Zn3CdSe4 (P-43m) / PET-OMAD-S+D3(BJ) (machine-learned potential) / average lattice thermal conductivity at 300 K 7.724 W m-1 K-1 / lattice thermal conductivity (κxx + κyy + κzz)/3 at 300 K with one isotope per element 7.907 W m-1 K-1
SrCa5Ga4As8 (C2, monoclinic) / PET-MAD-S 1.6 (machine-learned potential) / Hill-averaged shear modulus GH 28.24 GPa / modulus of elasticity (Hill average) 71.10 GPa / maximum zone-centre vibrational frequency of the computational cell 256.9 cm^-1 / energy relative to the composition-weighted average of Ca3Ga2As4 and Sr3Ga2As4 in their C2/c forms 14.50 meV atom⁻¹ / Poisson's ratio (Voigt–Reuss–Hill average) 0.259 / isotropic aggregate VP 4.473 km s⁻¹
LiCuSe (P-6m2, hexagonal) / HSE06 / volume 18.2 Å3/atom
Sc2O3 (Pbcn, orthorhombic) / LDA / volume 10.8 Å3/atom [experiment: Sc2O3 (Ia-3): volume 11.89 Å³/atom (296 K, diffraction)]
Hf5Mg (P4/mmm, tetragonal) / PBEsol / density of states N(E) averaged over approximately EF ± 0.2 eV 1.080 states/eV per atom / Hill-averaged shear modulus GH 41.74 GPa / modulus of elasticity (Hill average) 107.1 GPa / elastic stiffness constant C11 174.4 GPa / elastic stiffness constant C12 33.77 GPa / elastic stiffness constant C13 67.99 GPa
SrSbO3 (R-3, rhombohedral) / SevenNet-l3i5 (machine-learned potential) (remark: doubtful: the cell is unstable against strain in DFT) / bulk modulus B0 119 GPa
LiCuS (P-6m2, hexagonal) / revTPSS / volume 15.5 Å3/atom
Ta3S2 (I4/mmm, tetragonal) / HSE06+D3(BJ) / volume 15.3 Å3/atom [experiment: Ta3S2 (Aem2): volume 18.05 Å³/atom (diffraction)]
RhCuAg3 (Cm, monoclinic) / r2SCAN / ρ_calc 10.56 g cm⁻³ / nearest-neighbor distance averaged over all atoms 2.738 Å / cell length a 8.721 Å / cell parameter along the b axis 3.971 Å / unit-cell edge length c 6.198 Å / conventional unit-cell parameter β 134.1 °
CdPbSSe (P-6m2, hexagonal) / r2SCAN / heat of formation -0.64 eV atom⁻¹
Zn4SeS2Te (I-4, tetragonal), (100)-plane biaxial strain: +2%, cell clamped out of plane / PBEsol / energy relative to the unstrained structure 7.614 meV atom⁻¹ / ⟨σ∥⟩ (tension positive) 2.662 GPa
3R-MoSe2, +1% axial strain in the [1-100] direction / r2SCAN+D3(BJ) / lowest ω_opt(Γ) (< 0 if imaginary) 170.1 cm^-1
HfZr3O8 (P1, triclinic) / r2SCAN / volume 11.3 Å3/atom
Hf2PbSiO8 (Cmm2, orthorhombic) / PBEsol (remark: doubtful) / static dielectric constant 31.3
TaPd (P4/mmm, tetragonal) / PET-OMAD-S (machine-learned potential) (remark: without LO-TO splitting) / highest Γ-point phonon frequency 174 cm^-1
Y2ZnIn (P4/mmm, tetragonal), +2.4% axial strain in the [001] direction / vdW-DF-cx (remark: without LO-TO splitting) / highest Γ-point phonon frequency 152 cm^-1
BaIrGeO6 (P312, trigonal) / PBEsol (remark: not the ground state) / total magnetic moment per atom 0.19 μB per atom
Sc2InAlN4 (R-3m) / r2SCAN / hole effective mass mh* harmonically averaged over directions 0.652 mₑ
V2CGe MAX phase / r2SCAN / phonon contribution to the basal-plane electrical resistivity at 300 K 28.52 uOhm cm / phonon-limited electrical resistivity ρc at 300 K 31.08 uOhm cm / e-ph coupling constant 0.487 / mean free path le of conduction electrons at 300 K 4.544 nm [experiment: resistivity 36 μΩ cm (300 K), resistivity 21 μΩ cm (295 K)]
CsBaF3 (R3c, rhombohedral) / r2SCAN+SOC / heat of formation -3.59 eV atom⁻¹
Ba2AlTaO6 (P4/mmm, tetragonal) / SCAN+rVV10 / computed minimum vertical band gap 1.636 eV
hexagonal Sb2Te (P-3m1, trigonal), +0.8% axial strain in the [1-100] direction / vdW-DF / computed electronic band gap 0.00 eV
SrPbTi2O6 (Pmm2, orthorhombic) / PBEsol / lowest ω_opt(Γ) (< 0 if imaginary) 62.78 cm^-1 / mean electronic dielectric constant ε∞ 6.608 / average lattice thermal conductivity at 300 K 3.337 W m-1 K-1 / lattice thermal conductivity (κxx + κyy + κzz)/3 at 300 K with one isotope per element 3.344 W m-1 K-1 / long-wavelength refractive index n∞ averaged over polarisation directions 2.571 [experiment: Pb0.5Sr0.5TiO3 (alloy): refractive index 2.27 (film, at 532 nm)]
PtAl3 (Cmcm, orthorhombic) / PBEsol / bulk modulus B0 110 GPa